Simulation summary

Within GFN1-xTB (tight binding), GeSi$_{3}$C$_{3}$Sn (No. 156) (biaxially strained by +1.5% in the (10-10) plane, cell otherwise fixed) is found to have an electronic DOS in a window of about ±0.2 eV centered on the Fermi energy of 0.129 states/eV per atom, a strain-induced change in total energy of 6.658 meV/atom and an average in-plane normal stress (+ tensile, − compressive) of 4.922 GPa. Within PBEsol, the sodium platinum palladium fluoride Na$_{4}$PtPdF$_{12}$ (No. 166) (remark: doubtful: it includes the strain energy of another functional's geometry) is found to have an E$_{f}$ of -1.97 eV/atom. Within optB86b-vdW, Sr2TiSnO6 (Pmm2) is found to have a volume per atom of 12.9 Å3/atom. Within PBEsol, the scandium indium nitride ScInN$_{2}$ (No. 166) is found to have a lowest Γ-point phonon frequency excluding acoustic modes (imaginary reported as negative) of 133.3 cm⁻¹ and an average electronic part of the relative permittivity of 9.088. Within PBE, the lanthanum bismuth aluminum oxide La$_{2}$BiAlO$_{6}$ (No. 123) (external pressure of 3 GPa) (remark: doubtful) is found to have an electronic DOS in a window of about ±0.2 eV centered on the Fermi energy of 0.161 states/eV per atom. Within PBEsol, Cs6OCl4 (R-3c) (-0.8% uniaxial strain along [11-20]) is found to have a calculated E$_{gap}$ of 2.27 eV. Within HSE06@PBE, Mg3CdZn2Te6 (P3m1) is found to have a calculated E$_{gap}$ of 1.78 eV. Within PBEsol, the cadmium mercury tin sulfide CdHgSnS$_{4}$ (No. 82) is found to have a crystal density of 5.390 g/cm3, an average distance from each atom to its closest neighbor of 2.454 Å, a lattice parameter along the a axis of 5.559 Å, a c lattice constant of 11.17 Å and an average of the 3 shortest interatomic distances from the S site of 2.502 Å. Ge$_{3}$C (No. 164) was studied in PET-OMat-S (machine-learned potential), where its Voigt–Reuss–Hill shear modulus equals 44.36 GPa, its aggregate Young's modulus Y (VRH) equals 109.5 GPa, its second-order elastic constant C$_{11}$ equals 114.5 GPa, its second-order elastic constant C$_{12}$ equals 23.52 GPa, its second-order elastic constant C$_{13}$ equals 46.25 GPa and its second-order elastic constant C$_{33}$ equals 181.0 GPa. Y2PCl3 (P4/mmm) (-0.75% biaxial strain in the (100) plane) was studied in MACE-MPA-0 (machine-learned potential), where its volume per atom equals 27.4 Å3/atom. the molybdenum tin silicide MoSnSi (No. 153) was studied in r²SCAN+D3(BJ), where its E$_{f}$ equals 0.01 eV/atom. the vanadium tantalum oxide VTaO$_{4}$ (No. 36) was studied in PBEsol, where its volume per atom equals 11.4 Å3/atom. Within PBEsol, BeCdNI (P3m1) (at 5 GPa) is found to have a volume per atom of 18.6 Å3/atom. Within revTPSS, Cd$_{3}$SeTe$_{2}$ (No. 8) (Cm-type order, 44% pairs of dissimilar atoms) (remark: doubtful: it includes the strain energy of another functional's geometry) is found to have an E$_{f}$ of -0.41 eV/atom. the copper indium gallium oxide Cu$_{4}$In$_{3}$GaO$_{8}$ (No. 164) was studied in MACE-MPA-0 (machine-learned potential), where its lowest Γ-point phonon frequency excluding acoustic modes (imaginary reported as negative) equals 23.08 cm⁻¹. Within PBE, the indium gallium oxide InGaO$_{3}$ (No. 161) is found to have an E$_{f}$ of -1.66 eV/atom. Within Tersoff (force field), Ge$_{3}$Si$_{5}$ (No. 8) (uniaxial strain ∥ [100]: +2%) is found to have a strain-induced change in total energy of 4.174 meV/atom and a uniaxial stress σ (positive in tension) of 3.160 GPa. Within LDA, the vanadium titanium silicide VTi$_{3}$Si$_{8}$ (No. 38) is found to have an electronic DOS in a window of about ±0.4 eV centered on the Fermi energy of 0.411 states/eV per atom. pyrite-type AuSb$_{2}$ was studied in PBE, where its volume per atom equals 26.0 Å3/atom. Experiment gives AuSb2 (Pa-3) a volume of 24.60 Å³/atom (diffraction). Within PBE, the nickel aluminum carbide Ni$_{9}$Al$_{3}$C (No. 123) (-1.2% equibiaxial strain in (001)) is found to have a lattice parameter along the a axis of 3.664 Å, a c lattice constant of 10.69 Å, a crystal density of 7.188 g/cm3, an average distance from each atom to its closest neighbor of 2.235 Å, a shortest bond length from Ni to its first coordination sphere of 1.832 Å and a maximum first-shell Ni–neighbour separation r$_{max}$ of 2.591 Å. Within PBE, cubic WO$_{3}$ is found to have a Voigt–Reuss–Hill shear modulus of 125.9 GPa, an aggregate Young's modulus Y (VRH) of 319.9 GPa, a second-order elastic constant C$_{11}$ of 609.0 GPa, a second-order elastic constant C$_{12}$ of 43.83 GPa and a second-order elastic constant C$_{44}$ of 68.18 GPa. the cadmium mercury telluride CdHgTe$_{2}$ (No. 156) was studied in PBEsol, where its crystal density equals 6.887 g/cm3, its average distance from each atom to its closest neighbor equals 2.810 Å, its lattice parameter along the a axis equals 4.590 Å, its c lattice constant equals 15.02 Å and its average of the 4 shortest interatomic distances from the Te site equals 2.812 Å. Within LAK, the barium zirconium tin oxide Ba$_{2}$ZrSnO$_{6}$ (No. 123) (P4/mmm-type order, 33% pairs of dissimilar atoms) is found to have a calculated E$_{gap}$ of 2.95 eV. Experiment gives BaZr0.5Sn0.5O3 (alloy, Pm-3m) a band gap of 4.2 eV (UV-vis diffuse reflectance at room temperature). the scandium indium oxide ScInO$_{3}$ (No. 12) (cell parameters taken from GaInO$_{3}$) was studied in PBEsol, where its average distance from each atom to its closest neighbor equals 1.999 Å and its average of the 6 shortest interatomic distances from the Sc site equals 2.089 Å. the Pd-Ag-Zn-Al compound PdAg$_{2}$ZnAl$_{4}$ (No. 38) (+1.6% equibiaxial strain in (010)) was studied in WC (remark: doubtful), where its strain-induced change in total energy equals 3.768 meV/atom. Within PBEsol, the hafnium zirconium titanium oxide Hf$_{2}$ZrTiO$_{8}$ (No. 111) (uniaxial strain ∥ [110]: -3%, transverse dimensions constant) (remark: doubtful) is found to have a strain-induced change in total energy of 10.23 meV/atom. Within PBEsol, the cesium gold copper oxide Cs$_{6}$AuCuO$_{2}$ (No. 187) is found to have a volume per atom of 36.1 Å3/atom. WMoTe4 (P-6m2) was studied in LDA (remark: doubtful: it includes the strain energy of another functional's geometry), where its E$_{f}$ equals -0.14 eV/atom. Within PET-OMat-S (machine-learned potential), the Ta-Cr-Al compound TaCrAl$_{10}$ (No. 149) is found to have a B$_{0}$ of 99 GPa. Within PBE, the Al-Mn compound Al$_{4}$Mn (No. 166) (external pressure of 4.5 GPa) is found to have a volume per atom of 14.5 Å3/atom. TiSiO$_{4}$ (No. 65) (+1.6% equibiaxial strain in (001)) was studied in PBE, where its strain-induced change in total energy equals 5.378 meV/atom and its average in-plane normal stress (+ tensile, − compressive) equals 5.935 GPa. In2PAs (Pm) was studied in PET-OMat-S (machine-learned potential), where its E$_{f}$ equals -0.23 eV/atom.